Task: estimate the GFN1-xTB (tight binding) result for ZB GaAs (+1.5% biaxial strain in the (110) plane) (remark: without LO-TO splitting).
Answer: highest Γ-point phonon frequency 210 cm^-1
In experiments on unstrained GaAs (F-43m), the highest zone-centre phonon is 269.1 cm⁻¹ (polycrystal, 295 K, micro-Raman).